First-principles data

Within r2SCAN, a 14H-SiC(10-11) slab (outermost layer Si (out of Si2C2), subsurface SiC (out of Si3C3), C (out of SiC), Si (out of SiC), Si2C2 (out of Si3C3) and Si2C2, from the bulk band edges) is found to have an ionization potential of 5.83 eV. Experiment gives SiC (phase not stated) an ionisation energy of 6.5 eV (approximate value).
Within r2SCAN, an Y3AlN(111) slab (Pm-3m, no. 221) (outermost layer half a plane of N, subsurface Y3Al) is found to have a work function of 3.91 eV.
The neutral point defect V_O in Rb6Si10O23 (Amm2, no. 38) (Wyckoff 4c, x = 0.25, y = 0, z = 0.52, oxygen-rich) was studied in r2SCAN, where its formation energy equals 5.31 eV.
La on Sr's site in Sr3WO6 (P21/c) (site 2a at 0 0 0) was studied in r²SCAN with HSE06 band edges (remark: further charges may be stable), where its transition level above valence band (+1/0) equals 3.50 eV and its transition level below conduction band (+1/0) equals 1.03 eV.
A statistically disordered mixed crystal of GaN1−xSbx (x = 0.062) (P63mc, no. 186) was studied in r2SCAN, where its volume equals 12.2 Å³/atom.
MoP (I41md, no. 109) was studied in r2SCAN, where its volume equals 14.4 Å³/atom. Experiment gives MoP (P-6m2) a volume of 14.35 Å³/atom (diffraction).
The O_P-S_P associate in InP was studied in r2SCAN, where its binding energy (positive if they attract) (O_P(+1) + S_P(+1) → O_P–S_P(+2)) equals -0.25 eV.
Within RPA+ on r²SCAN's orbitals, Cu_i diffusion in polar orthorhombic HfO2 (q = +2, unpaired electrons: 1) (remark: this method missed its lab check) is found to have a migration barrier (along [0 0 1]) of 1.91 eV.
Within r²SCAN+rVV10, SrAs2O4 (C2, no. 5) is found to have an exfoliation energy of 12.9 meV/Å², an exfoliation energy of 26 meV/atom, an exfoliation energy from a better stacking of 13.3 meV/Å² and a layer ionisation energy of 6.22 eV.
The point defect P_i in Ca3AlP3 (Pnma, no. 62) was studied in r²SCAN with HSE06 band edges (remark: further charges may be stable), where its transition level above valence band (+3/+2) equals 0.25 eV, its transition level below conduction band (+3/+2) equals 1.30 eV, its transition level above valence band (+2/+1) equals 0.35 eV, its transition level below conduction band (+2/+1) equals 1.21 eV, its transition level above valence band (+1/0) equals 0.82 eV and its transition level below conduction band (+1/0) equals 0.74 eV.
Within r²SCAN with HSE06 band edges, the point defect V_O in ν-SmBO3 (Wyckoff position 2i (0.03, 0.03, 0.77), at the chemical potential limit that most favours the defect) (remark: further charges may be stable) is found to have a formation energy with Fermi level at valence band top (charge +2) of -6.19 eV, a formation energy with Fermi level at valence band top (charge +1) of -1.65 eV, a formation energy with Fermi level at valence band top (charge 0) of 1.93 eV, a formation energy with Fermi level at valence band top (charge -1) of 7.64 eV and a formation energy with Fermi level at valence band top (charge -2) of 13.46 eV.
Within r²SCAN with HSE06 band edges, the point defect Se_i in LaSeF (P63/mmc, no. 194) (remark: further charges may be stable) is found to have a transition level above valence band (+2/0) of 0.58 eV and a transition level below conduction band (+2/0) of 2.04 eV.
Within r²SCAN with HSE06 band edges, the point defect F_Se in Mg2OSe (Pmmn, no. 59) is found to have a unpaired electrons (charge +1) of 0.00, a unpaired electrons (charge 0) of 1 and a unpaired electrons (charge -1) of 0.00.
Within r²SCAN with HSE06 band edges, O vacancy in CaSb10O10S6 (C2/c) (site 8f at 0.02 0.17 0.48) (remark: further charges may be stable; The perfect crystal gains by a distortion that a defect or a carrier set off in another calculation, so it is probably unstable at 0 K, and these numbers are for the undistorted form) is found to have a zero phonon line (hole capture at charge +1) of 1.32 eV, a relaxation energy (hole capture at charge +1) of 0.71 eV, a mean phonon energy (hole capture at charge +1) of 20 meV, a classical barrier to nonradiative capture (hole capture at charge +1) of 0.13 eV, an emission peak if radiative (hole capture at charge +1) of 0.60 eV and an emission width at 300 K (hole capture at charge +1) of 0.46 eV.
a CrO(221) slab (Cccm, no. 66) (outermost layer half a plane of Cr, subsurface O, from the bulk band edges) was studied in r²SCAN+U, where its electron affinity equals 2.78 eV.
Within HSE06, the Ga_Si-P_Ge associate in zincblende Si0.5Ge0.5 (F-43m, no. 216) (ordered alloy) (remark: shallow levels aren't counted) is found to have an only stable charge of 0 e.
A statistically disordered mixed crystal of TixHf1−xCuSn (x = 0.75) (P63mc, no. 186) was studied in r2SCAN, where its mean nearest neighbour distances (Hf–Sn) equals 3.00 Å.
The point defect K_Ba in BaV8O21 (P-1, no. 2) was studied in r²SCAN with HSE06 band edges, where its unpaired electrons (charge +1) equals 0.00, its unpaired electrons (charge 0) equals 1 and its unpaired electrons (charge -1) equals 0.00.
Within r2SCAN, Te at infinite dilution in TaFe2 (P63/mmc, no. 194) (remark: it replaces Fe) is found to have a heat of solution at saturation of 1.50 eV and a change of volume of 8.2 Å³ per solute atom.
δ-SrSiO3 was studied in r²SCAN with HSE06 band edges (remark: only lower bounds), where its p type limit above valence band equals 0.54 eV and its n type limit below conduction band equals 0.64 eV.
A statistically disordered mixed crystal of MgTe1−xSex (x = 0.756) (F-43m, no. 216) was studied in HSE06, where its calculated band gap equals 3.09 eV.
Within r2SCAN, a Ba8NiPdAu2(010) slab (P2/m, no. 10) (outermost layer half a plane of Ba2Pd, subsurface Ba2Au) is found to have a work function of 2.21 eV.
Migration of the Ga_Si–V_Si pair in Si (q = -1, unpaired electrons: 2) was studied in RPA+ on r²SCAN's orbitals (remark: The program warned of lost_moment; this method missed its lab check), where its migration barrier (in all three dimensions) equals 1.14 eV.
Within DD-RSH-CAM, the point defect S_O in Ge(SeO3)2 (Pa-3, no. 205) (remark: further charges may be stable) is found to have a transition level above valence band (-1/-2) of 6.22 eV and a transition level below conduction band (-1/-2) of 0.73 eV.